Heusler Co₂FeSi | LDA | elastic constant C12 253.6 GPa | elastic constant C44 144.2 GPa | largest spin moment on one atom 2.520 μB | Poisson's ratio (Hill average) 0.414 | longitudinal speed of sound in a polycrystal 6.239 km/s | transverse speed of sound in a polycrystal 2.386 km/s; vs experimental value: ordered moment 2.6 μB (L2_1 full Heusler, for Fe, 300 K, XMCD at L2)
CsCl-type plutonium monoselenide | r²SCAN | elastic constant C12 57.14 GPa | elastic constant C44 41.86 GPa | largest spin moment on one atom 5.663 μB | Poisson's ratio (Hill average) 0.292 | longitudinal speed of sound in a polycrystal 3.360 km/s | transverse speed of sound in a polycrystal 1.819 km/s
Cd₂CuV (space group P4/mmm) | N12 (remark: not the ground state) | elastic constant C12 71.72 GPa | elastic constant C13 79.50 GPa | elastic constant C33 117.9 GPa | elastic constant C44 62.61 GPa | largest spin moment on one atom 1.709 μB | Poisson's ratio (Hill average) 0.312
CoIrMnSn (space group F-43m) | r²SCAN | elastic constant C12 157.7 GPa | elastic constant C44 109.4 GPa | largest spin moment on one atom 3.738 μB | Poisson's ratio (Hill average) 0.326 | longitudinal speed of sound in a polycrystal 4.822 km/s | transverse speed of sound in a polycrystal 2.451 km/s
Cr₆PSn (space group Pm-3) | r²SCAN | elastic constant C12 126.6 GPa | elastic constant C44 94.85 GPa
Au₂GdMg (space group Fm-3m), at the lattice parameters of GdAu₂Li | r²SCAN | elastic constant C12 84.04 GPa | elastic constant C44 6.35 GPa | largest spin moment on one atom 7.129 μB | Poisson's ratio (Hill average) 0.447 | longitudinal speed of sound in a polycrystal 3.126 km/s | transverse speed of sound in a polycrystal 0.970 km/s
LiMnPt₂ (space group Fm-3m) | PBEsol (remark: not the ground state) | elastic constant C12 135.8 GPa | elastic constant C44 101.0 GPa | largest spin moment on one atom 3.521 μB | Poisson's ratio (Hill average) 0.323 | longitudinal speed of sound in a polycrystal 4.135 km/s | transverse speed of sound in a polycrystal 2.115 km/s
NiPd₂ (space group P-3m1) | PBEsol | elastic constant C12 155.3 GPa | elastic constant C13 136.3 GPa | elastic constant C33 347.0 GPa | elastic constant C44 73.86 GPa | largest spin moment on one atom 0.885 μB | Poisson's ratio (Hill average) 0.332
Co₂GaGe (space group Fm-3m) | BEEF-vdW | elastic constant C12 123.0 GPa | elastic constant C44 46.04 GPa | largest spin moment on one atom 0.674 μB | Poisson's ratio (Hill average) 0.360 | longitudinal speed of sound in a polycrystal 5.052 km/s | transverse speed of sound in a polycrystal 2.362 km/s
MnIrCoGe (space group F-43m) | r²SCAN | elastic constant C12 183.6 GPa | elastic constant C44 111.0 GPa | largest spin moment on one atom 3.545 μB | Poisson's ratio (Hill average) 0.337 | longitudinal speed of sound in a polycrystal 5.141 km/s | transverse speed of sound in a polycrystal 2.549 km/s
Co₂MgTa (space group Fm-3m), at the lattice parameters of MgTaRu₂ | r²SCAN | elastic constant C12 52.86 GPa | elastic constant C44 78.00 GPa | largest spin moment on one atom 1.014 μB | Poisson's ratio (Hill average) 0.199 | longitudinal speed of sound in a polycrystal 4.688 km/s | transverse speed of sound in a polycrystal 2.873 km/s
MnNiSn (space group F-43m) | PBEsol | elastic constant C12 81.44 GPa | elastic constant C44 43.74 GPa | largest spin moment on one atom 3.257 μB | Poisson's ratio (Hill average) 0.325 | longitudinal speed of sound in a polycrystal 4.606 km/s | transverse speed of sound in a polycrystal 2.343 km/s
CoNiPd₂ (space group I4/mmm) | r²SCAN (remark: doubtful: it relaxed to a cell whose proportions differ from the given one's by over 8%) | elastic constant C12 106.3 GPa | elastic constant C13 172.5 GPa | elastic constant C33 222.4 GPa | elastic constant C44 117.7 GPa | largest spin moment on one atom 2.242 μB | orbital moment of the most magnetic element 0.093 μB
BaGaMnPd (space group R3m) | r²SCAN | elastic constant C12 43.36 GPa | elastic constant C13 17.00 GPa | elastic constant C33 74.19 GPa | elastic constant C44 7.39 GPa | largest spin moment on one atom 4.075 μB | Poisson's ratio (Hill average) 0.321
Co₃Ti (space group I4/mmm) | r²SCAN (remark: doubtful) | elastic constant C12 184.2 GPa | elastic constant C13 177.4 GPa | elastic constant C33 179.9 GPa | elastic constant C44 107.4 GPa | largest spin moment on one atom 1.583 μB | Poisson's ratio (Hill average) 0.393
TiFe2In (space group P4/mmm) | r²SCAN (remark: doubtful: it relaxed to a cell whose proportions differ from the given one's by over 8%) | elastic constant C12 99.76 GPa | elastic constant C13 94.42 GPa | elastic constant C33 115.5 GPa | elastic constant C44 91.62 GPa | largest spin moment on one atom 2.667 μB | orbital moment of the most magnetic element 0.083 μB
CoGaRuV (space group P4mm) | r²SCAN | elastic constant C12 150.9 GPa | elastic constant C13 160.1 GPa | elastic constant C33 283.7 GPa | elastic constant C44 109.5 GPa | largest spin moment on one atom 1.145 μB | Poisson's ratio (Hill average) 0.293
Heusler AlCo₂Ti (space group Fm-3m) | PBEsol | elastic constant C12 144.0 GPa | elastic constant C44 126.4 GPa | largest spin moment on one atom 0.546 μB | Poisson's ratio (Hill average) 0.275 | longitudinal speed of sound in a polycrystal 7.043 km/s | transverse speed of sound in a polycrystal 3.924 km/s; vs experimental value: ordered moment 0.35 μB (for Co)
neptunium monoselenide (NpSe) (space group Pm-3m) | PBEsol+D3(BJ) | elastic constant C12 76.05 GPa | elastic constant C44 68.41 GPa | largest spin moment on one atom 3.851 μB | Poisson's ratio (Hill average) 0.268 | longitudinal speed of sound in a polycrystal 3.765 km/s | transverse speed of sound in a polycrystal 2.120 km/s; vs experimental value: NpSe (Fm-3m): ordered moment 1.3 μB (for Np)
FeGeIrMo (space group F-43m) | PBEsol (remark: not the ground state) | elastic constant C12 195.0 GPa | elastic constant C44 88.28 GPa | largest spin moment on one atom 2.221 μB | Poisson's ratio (Hill average) 0.352 | longitudinal speed of sound in a polycrystal 5.172 km/s | transverse speed of sound in a polycrystal 2.472 km/s
Au₃Mn (space group Pm-3m) | PBEsol (remark: not the ground state) | elastic constant C12 143.8 GPa | elastic constant C44 35.12 GPa | largest spin moment on one atom 4.050 μB | Poisson's ratio (Hill average) 0.420 | longitudinal speed of sound in a polycrystal 3.420 km/s | transverse speed of sound in a polycrystal 1.271 km/s